Within DFT-PBEsol, orthorhombic trinickel boride (space group Pnma, #62) is found to have a lattice constant a of 5.133 angstrom, a b lattice parameter of 6.549 angstrom and a lattice parameter c of 4.334 angstrom. Experimentally, Ni3B (Pnma) has a = 5.227, b = 6.613, c = 4.39 Å (powder XRD, on the paper's own axes).

Within DFT (r2SCAN), n = 2 Ruddlesden–Popper Ti2Sr3O7 is found to have a formation energy per atom of -3.41 eV per atom.

tetragonal BaO2 (space group I4/mmm) was studied in r2SCAN+D3, where its lattice constant a equals 3.797 angstrom and its lattice parameter c equals 6.828 angstrom. In the lab, BaO2 (I4/mmm) shows a = 3.816, c = 6.851 Å (C11, tetragonal).

Within DD-RSH-CAM with spin-orbit coupling, cubic cesium silver bismuth bromide (based on the r²SCAN-rVV10 crystal structure) is found to have a calculated VBM–CBM gap of 2.71 eV. Experimentally, Cs2AgBiBr6 (Fm-3m) has a band gap of 2.19 eV (double perovskite, earlier high-pressure experiment).

Tl (space group P63/mmc) was studied in B3LYP, where its incompressibility equals 23 GPa. As measured, it has a bulk modulus of 35.9 GPa (300 K).

Within rev-vdW-DF2, orthorhombic Ni12LaB6 (space group Cmc2_1, #36) is found to have a formation energy per atom of -0.41 eV per atom.

Within RPBE, magnetite (iron(II,III) oxide) (space group Fd-3m, #227) is found to have a V/N of 10.9 Å³ per atom. Experimentally, it has a volume of 10.49 Å³/atom (diffraction).

Within LAK, CoF2 (space group P42/mnm) is found to have a spin moment per Co atom of 2.63 Bohr magnetons. Measurements on it find an ordered moment of 2.57 μB (for Co, at a low temperature).

brucite (magnesium hydroxide) was studied in HSEsol (remark: the highest polar mode's), where its zone-center transverse-optic mode frequency ωTO equals 3864 cm⁻¹.

alpha-MnMoO4 (space group C2/m) was studied in DFT (r2SCAN), where its formation energy per atom equals -2.14 eV per atom. Experimentally, it has a formation enthalpy of -284.8 kcal/mol, or -2.058 eV/atom (298 K, solution calorimetry).

DyFeO3 (space group Pnma) was studied in r2SCAN+D4 (remark: 4f levels left out), where its calculated VBM–CBM gap equals 1.63 eV. When DyFeO3 (Pnma) is measured, the band gap is 2.1 eV (nanostructure).

monoclinic Pb2NbO8Se2Cl (space group P2_1, #4) was studied in optB86b-vdW, where its V/N equals 16.5 Å³ per atom. As measured, Pb2NbO8Se2Cl (P21) has a volume of 16.40 Å³/atom (293 K, diffraction).